First-principles data

Within PET-OMat-S (machine-learned potential), KLaO<sub>6</sub>Ti<sub>2</sub> (space group I-42m, No. 121) (+1% uniaxial strain along [001]) is found to have a volume of 12.2 Å³ per atom. Within DFT-PBEsol, NiPt (space group R-3m) is found to have a volume of 13.0 Å³ per atom. Within DFT-PBEsol, AlSbZr<sub>6</sub> (space group C2/m, No. 12) (+2% biaxial strain in the (001) plane) is found to have a lattice constant a of 10.41 Å, a lattice constant b of 4.315 Å, a lattice constant c of 8.413 Å, a density of 6.743 g/cm³, a mean distance to the nearest neighbour of 2.997 Å and a shortest distance from Sb to its first shell of neighbours of 3.072 Å. BiSbSe<sub>2</sub>Te (space group R3m, No. 160) (-1.5% biaxial strain in the (0001) plane) was studied in DFT-HSE06, where its calculated smallest direct gap equals 0.725 eV. When unstrained BiSbSe2Te (alloy, R-3m) is measured, the band gap is 0.26 eV (5 K, onset of infrared transmittance).